1. C6H3F5O3Se (P-1, no. 2), under 1.5 GPa: PBEsol+D3 volume 10.0 Å³ per atom
2. Ir2Pb5 (C2/c, no. 15): PET-OMat-S (machine-learned potential) formation energy 0.17 eV per atom
3. Sc2GeO5 (C2/c, no. 15), uniaxial strain ∥ [010]: +1%: SG4 (remark: doubtful) hole mass (harmonic mean over directions) 2.698 m_e
4. ErCoC (P42/mmc, no. 131), uniaxial strain ∥ [100]: -1.6%: PBEsol+U+SOC net magnetic moment 1.02 μB per atom
5. Sn2MnSe3S3 (Cm, no. 8), +1.5% equibiaxial strain in (001): HISS calculated band gap 0.20 eV
6. InB2N3 (P63/m, no. 176), under 3 GPa: optB88-vdW hole mass (harmonic mean over directions) 1.579 m_e
7. C12H14N4O2 (P21/c): r²SCAN+D3(BJ) volume 8.6 Å³ per atom [expt.: volume = 9.33 Å³/atom (288 K, diffraction)]
8. AlGaSe2 (Cm, no. 8), with the lattice vectors of AlGaTe2: HSE06+D3 calculated smallest direct gap 1.143 eV, hole mass (harmonic mean over directions) 0.760 m_e